optB88-vdW predicts that C3Si2 [I4_1/amd, no. 141] has a volume per atom of 9.5 A^3/atom. PBEsol gives La2SnTe [R-3m, no. 166] a volume per atom of 33.6 A^3/atom. r2SCAN+SOC predicts that KNa2SbSeS3 [Cm, no. 8] has a volume per atom of 26.9 A^3/atom. r2SCAN gives Cd2MgZn3O6 [P1, no. 1] a volume per atom of 13.1 A^3/atom. LDA predicts that Na2SiN2 [C2/m, no. 12] has a volume per atom of 14.5 A^3/atom. r2SCAN+rVV10 gives thortveitite (Sc2Si2O7) [C2/m, no. 12] a volume per atom of 11.4 A^3/atom. In the lab, it shows a volume of 11.47 Å³/atom (diffraction). r2SCAN+rVV10 gives ordered MnAl0.5In0.5 [P4/mmm, no. 123] a volume per atom of 15.9 A^3/atom. r2SCAN gives ordered In0.8Al0.2P [I-4, no. 82] a volume per atom of 24.6 A^3/atom. PBEsol gives Cu3BiS4 [P-43m, no. 215] a volume per atom of 19.7 A^3/atom. Stillinger-Weber (force field) predicts that ordered Cd0.5Hg0.5Se [Cm, no. 8] (ε_biax = +0.75% in the (001) plane) has a volume per atom of 28.1 A^3/atom. WC gives ordered Rb1.5K0.5Se [P-4m2, no. 115] a volume per atom of 40.9 A^3/atom. MS2 predicts that AlBNAs [R3m, no. 160] (ε_biax = -3% in the (11-20) plane) has a volume per atom of 11.8 A^3/atom.